Simulation summary

O6 Pb1 Sr2 Ti1 [P4mm] by GGA-PBEsol => volume 14.0 Å³/atom
Mo1 S4 V1 [P-6m2] by optB88-vdW => volume 18.0 Å³/atom
Mo1 Ta1 Ti1 W1 [Cmm2], ε_biax = +1.6% in the (010) plane by DFT-LDA => volume 15.9 Å³/atom
C1 Hf1 N1 Nb1 [P3m1] by GGA-PBE => volume 11.9 Å³/atom
scandium aluminate [R32], R3-ordered, unlike-pair fraction 29% by GGA-PBEsol => volume 10.1 Å³/atom; vs observed: ScAlO3 (Pnma): volume 9.30 Å³/atom (283 K, diffraction)
bismuth tellurochloride [P63mc], ε_biax = +2% in the (0001) plane by revPBE+D3(BJ) => volume 32.0 Å³/atom
NiCuAl2 [P4/mmm] by GGA-PBE => volume 12.7 Å³/atom
Ge1 Nb1 Si3 Ti1 [C2], uniaxial strain ∥ [100]: -1% by GGA-PBEsol => volume 14.4 Å³/atom
Cu2GaAlO4 [C2/m], -0.5% biaxial strain in the (001) plane by GGA-PBE => volume 10.7 Å³/atom
Hf5Co4Ni [P4/mmm], +1% biaxial strain in the (001) plane by GGA-PBEsol => volume 15.2 Å³/atom
Bi4 Ge1 Te7 [P-3m1], ε_biax = +2% in the (0001) plane by vdW-DF-cx => volume 33.9 Å³/atom
S1 Se2 Te2 Zn5 [Imm2], uniaxial strain ∥ [100]: -0.8% by Stillinger-Weber (force field) => volume 24.5 Å³/atom
CoCu [C2/m], -1.6% uniaxial strain along [100] by MEAM (force field) => volume 11.6 Å³/atom
TaSiC2 [P3m1] by PET-OMAD-S (machine-learned potential) => volume 12.2 Å³/atom
cubic dititanium carbide by GGA-PBEsol => volume 13.0 Å³/atom
La3 O8 Re1 [Cmcm], uniaxial strain ∥ [100]: -0.5% by GGA-PBEsol => volume 13.7 Å³/atom; vs observed: unstrained La3 O8 Re1 (P21/m): volume 13.90 Å³/atom (diffraction)
F1 H2 La1 [P6/mmm] by MS2 => volume 17.5 Å³/atom
Ca1 O2 Sr1 [P4/mmm] by MACE-MPA-0 (machine-learned potential) => volume 15.9 Å³/atom
B1 In1 N2 [R3m] by PET-OMAD-S (machine-learned potential) => volume 10.5 Å³/atom
Bi2Se3O10 [C2/c], -2.4% biaxial strain in the (001) plane by GGA-PBE => volume 15.4 Å³/atom; vs observed: unstrained Bi2Se3O10 (C2/c): volume 14.59 Å³/atom (173 K, diffraction)
Mg1 Pb1 Se2 [P3m1], under an applied pressure of 2 GPa by GGA-PBE => volume 31.2 Å³/atom
O4 Si1 Sn1 [Cmmm], under an applied pressure of 5 GPa by GGA-PBEsol => volume 9.8 Å³/atom
lutetium scandate [R3m], uniaxial strain ∥ [0001]: +3% by rev-vdW-DF2 => volume 13.4 Å³/atom
Al4 S1 Se3 [P3m1], uniaxial strain ∥ [11-20]: -0.5% by PBE+D3(BJ) => volume 23.7 Å³/atom